Calculated properties

USbTe [P4/nmm] by BEEF-vdW → density of states N(E) averaged over approximately E<sub>F</sub> ± 0.4 eV 1.425 states/eV per atom, spin polarization ratio near the Fermi energy 84.37 %, max. atomic spin moment m<sub>s</sub> 2.602 μ_B [experiment: ordered moment 1.93 μB (tetragonal P4/nmm, single crystal, for U, magnetization)]
Pd<sub>4</sub>SrSi<sub>2</sub> [P4<sub>2</sub>/mnm], neutral interstitial Pd (Pd<sub>i</sub>), supercell size: 28 atoms by r2SCAN+rVV10 → density of states N(E) averaged over approximately E<sub>F</sub> ± 0.4 eV 0.367 states/eV per atom
CaYRh4Ge4 [P4/mmm] by PBEsol → density of states N(E) averaged over approximately E<sub>F</sub> ± 0.4 eV 0.426 states/eV per atom
GaTi<sub>2</sub>C MAX phase [P6<sub>3</sub>/mmc], substitutional Ru impurity at the Ti site (Ru<sub>Ti</sub>), 1-in-16 replacement by r2SCAN+SOC → density of states N(E) averaged over approximately E<sub>F</sub> ± 0.4 eV 0.420 states/eV per atom
ordered Sc<sub>7</sub>Hf<sub>0.5</sub>Ti<sub>0.5</sub> [Amm2] by HSE12 → density of states N(E) averaged over approximately E<sub>F</sub> ± 0.4 eV 1.107 states/eV per atom
La2BiO2 [I4/mmm], Sc substituting for La, 1 in 10 by r2SCAN+rVV10 → density of states N(E) averaged over approximately E<sub>F</sub> ± 0.4 eV 0.165 states/eV per atom
TaHf<sub>2</sub>ScC<sub>4</sub> [P2/m] by AM05 → density of states N(E) averaged over approximately E<sub>F</sub> ± 0.4 eV 0.161 states/eV per atom
MnYGe [Pnma] by r2SCAN → density of states N(E) averaged over approximately E<sub>F</sub> ± 0.4 eV 0.625 states/eV per atom, max. atomic spin moment m<sub>s</sub> 3.642 μ_B
B6ErV8 [No. 6], well-separated dopants by PBEsol → density of states N(E) averaged over approximately E<sub>F</sub> ± 0.4 eV 0.778 states/eV per atom, spin polarization ratio near the Fermi energy -29.57 %, net μ<sub>spin</sub> per cell 5.795 μ_B, max. atomic spin moment m<sub>s</sub> 2.735 μ_B
BiZnTi<sub>6</sub> [P-6m2] by PBEsol → density of states N(E) averaged over approximately E<sub>F</sub> ± 0.4 eV 1.204 states/eV per atom
CoZrMg [Cmcm], neutral Co monovacancy (V<sub>Co</sub>), supercell size: 36 atoms by HSE12s → density of states N(E) averaged over approximately E<sub>F</sub> ± 0.4 eV 0.463 states/eV per atom
Ru<sub>3</sub>Mo<sub>2</sub>W [P-6m2] by PBEsol → density of states N(E) averaged over approximately E<sub>F</sub> ± 0.4 eV 0.906 states/eV per atom